Computed values

1. Al6AsP5 (space group C2): DD-r²SCANH with spin-orbit coupling theoretical E_gap 2.40 eV
2. ZnCu2SiTe4 (space group I-4): HSE theoretical E_gap 1.42 eV; vs experiment: ZnCu2SiTe4 (tetragonal, I-42m): band gap 1.47 eV
3. TbSbTe (space group P4/nmm): r²SCAN+rVV10 (remark: 4f levels left out) theoretical E_gap 0.00 eV
4. 4H-stannic sulfide: HSE theoretical E_gap 2.15 eV; vs experiment: band gap 2.22 eV (4-layer polytype, optical absorption)
5. Sc4TiTaC5 (space group C2): r²SCAN theoretical E_gap 0.00 eV
6. KLaO4 (space group C2/m): HSE theoretical E_gap 4.87 eV
7. BiHg2K12Te5 (space group R3m): HSE theoretical E_gap 1.63 eV
8. Mn2GeTe4 (space group Pnma): HSE theoretical E_gap 0.00 eV